Calculated properties

With DFT-r2SCAN, we obtain for Cl substituting for Se in HfSn2S5Se (P3m1) (1 in 4) (remark: doubtful) a calculated largest gap near E_F of 1.113 eV.
With HSE06@PBE, we obtain for a (001)-oriented surface of Ge (#63) (13.2 Å thick hydrogen-passivated film) a valence band maximum below the vacuum level of 4.5 eV.
Calculations on the (100) surface of BaFe2S4 (I4/m) (7.3 Å film) with r2SCAN+rVV10 (remark: doubtful) yield a vacuum work function of 4.6 eV.
With DFT-PBE, we obtain for a neutral O vacancy defect (Vac_O) (site 3 of 6) in BiNb2TaO10 (#38) (cell size N_atoms = 28) a calculated largest gap near E_F of 1.576 eV and a calculated HOMO-LUMO energy gap ΔE_HL of 1.576 eV.
With r2SCAN+rVV10, we obtain for a sheet of ZrSe3 (#11) (number of layers: 2) (remark: doubtful: the result may owe much to the strain of another method's geometry) a valence band maximum below the vacuum level of 5.5 eV.
Calculations on SrAgCuSi (R3m) with DFT-PBEsol yield a near-Fermi-level density of states (DOS, window half-width ≈ 0.2 eV) of 0.319 states/eV per atom and a Fermi velocity averaged over the Fermi surface of 7.355 10⁵ m/s.
With DFT-r2SCAN, we obtain for Al3In3P3Sb2As (#25) a longitudinal wave speed c_L in a polycrystal of 4.966 km/s, a S-wave velocity of the polycrystalline material of 2.788 km/s and a Debye temperature derived from elastic moduli of 311.5 K.
Calculations on an Al dopant on a Ge site (Al_Ge) in Y2Ge2Te5 (#164) (1-in-8 replacement) with DFT (LDA) (remark: doubtful: it includes the strain energy of another functional's geometry) yield a ΔE_sub of -0.2 eV.
With PBE+D3, we obtain for the (11-20) surface of Ca2SbCl (P3m1) (9.2 Å film) (remark: doubtful: it includes the strain energy of another functional's geometry) a surface energy γ of 0.6 J m⁻².
Calculations on ordered Cs0.5Rb0.5Cl (#123) with DFT-PBEsol yield a G_VRH of 7.45 GPa, an aggregate Young's modulus Y (VRH) of 19.34 GPa, an elastic stiffness constant C11 of 25.50 GPa, an elastic stiffness constant C12 of 17.22 GPa and an elastic stiffness constant C13 of 5.25 GPa.
Calculations on InAlN2 (P3m1) with DFT-PBEsol yield an a-axis length of 3.312 Å and a c of 16.30 Å.
Calculations on a neutral Se vacancy defect (Vac_Se) (site 1 of 2) in ordered GaTe0.25Se0.5S0.25 (#156) (supercell size: 32 atoms, reference: pure elements) with MACE-MPA-0+D3(BJ) (machine-learned potential) yield a ΔE_f of 3.0 eV.
Calculations on NiCoSi4 (#123) with RPBE yield an average volume per atom of 13 Å³/atom.
Calculations on a neutral Sb-on-Al antisite defect (Sb_Al) in ordered AlSb0.75As0.25 (#215) (cell size N_atoms = 32) with HSE06@PBE yield a calculated largest gap near E_F of 0.715 eV and a calculated HOMO-LUMO energy gap ΔE_HL of 0.715 eV.
With HSE06@PBE, we obtain for a (010)-oriented surface of Al6P2As3Sb (#8) (thickness t = 18.2 Å) a calculated band gap E_g of 2.0 eV.
Calculations on rhombohedral NbLiO3 (#161) with HSE06@PBE yield a calculated smallest direct gap of 5.495 eV. Experiment gives it a smallest direct gap of 4.0 eV (single crystal, 298 K, direct transition).
Calculations on a (110)-oriented surface of CoPtGeSi (#99) (thickness t = 7.0 Å) with vdW-DF-C09 (remark: doubtful: it includes the strain energy of another functional's geometry) yield a surface energy γ of 1.2 J m⁻².
With DFT (LDA), we obtain for a (100)-oriented surface of Ga3PSb2 (#44) (thickness t = 4.2 Å) a calculated band gap E_g of 1.3 eV.
Calculations on Si3C5 (#215) with DFT-r2SCAN yield a G_VRH of 231.8 GPa, an aggregate Young's modulus Y (VRH) of 531.9 GPa, a Poisson's ratio from the Hill-averaged bulk and shear moduli of 0.147, an empirically estimated Vickers hardness of 35.01 GPa, a longitudinal wave speed c_L in a polycrystal of 13.11 km/s and a S-wave velocity of the polycrystalline material of 8.434 km/s.
Calculations on a sheet of 4H-SnS2 (#186) (number of layers: 2) with HSE06@PBE yield an electron affinity χ of 5.0 eV. Experiment gives SnS2 (P-3m1) an electron affinity of 4.24 eV.
With GW (G0W0@PBE), we obtain for Ga3AsP2 (#36) a calculated band gap E_g of 1.8 eV.
With DFT-PBEsol, we obtain for N substituting for O in rutile-type ZrO2 (P42/mnm) (1 in 16) a total spin magnetic moment of the cell of 0.999 μB.
Calculations on a (11-20)-oriented surface of ordered Hf0.5Zr0.5 (#187) (thickness t = 9.7 Å) with DFT-PBE (remark: doubtful) yield a near-Fermi-level density of states (DOS, window half-width ≈ 0.2 eV) of 0.912 states/eV per atom.
Calculations on the (10-10) surface of Zn2SSe (P63mc) (10.3 Å film) with PBE+D3 yield a valence band maximum below the vacuum level of 5.6 eV.
With vdW-DF, we obtain for a Te dopant on an As site (Te_As) in beta-Zn2BaAs2 (1-in-10 replacement) (remark: doubtful: it includes the strain energy of another functional's geometry) a ΔE_sub of 0.5 eV.
Calculations on a neutral Hf vacancy defect (Vac_Hf) in NiCoHfSi2 (#119) (cell size N_atoms = 25) with DFT-PBE yield an avg. 1NN radial relaxation around the defect (+ outward, − inward) of -0.002 Å and a maximum host-atom displacement Δr_max of 0.068 Å.
Calculations on ordered TaSn0.5Ge0.5O4 (#82) with MACE-MPA-0 (machine-learned potential) yield an average volume per atom of 11 Å³/atom.
Calculations on a (11-20)-oriented surface of ordered FeSe0.5Te0.5 (#187) (thickness t = 8.0 Å) with DFT-PBE yield a near-Fermi-level density of states (DOS, window half-width ≈ 0.2 eV) of 1.349 states/eV per atom, a spin polarisation in the vicinity of the Fermi level of -41.96 % and a maximum atom-resolved spin moment of 2.903 μB.
With DFT-PBEsol, we obtain for the (100) surface of MgCu2O3 (Pmmn) (8.0 Å film) a valence band maximum below the vacuum level of 4.6 eV.
Calculations on a sheet of epsilon-InSe (number of layers: 3) with DFT-r2SCAN yield an electron affinity χ of 4.6 eV. Experimentally, InSe (layered, R3m) has an electron affinity of 4.45 eV (few layers).
Calculations on a (101)-oriented surface of Fe2SrAs2 (#139) (thickness t = 11.3 Å) with DFT (LDA) (remark: doubtful: it includes the strain energy of another functional's geometry) yield a surface energy γ of 1.6 J m⁻².
Calculations on a (10-10)-oriented surface of hexagonal close-packed Tc (thickness t = 7.1 Å) with DFT-PBE yield a near-Fermi-level density of states (DOS, window half-width ≈ 0.2 eV) of 1.088 states/eV per atom.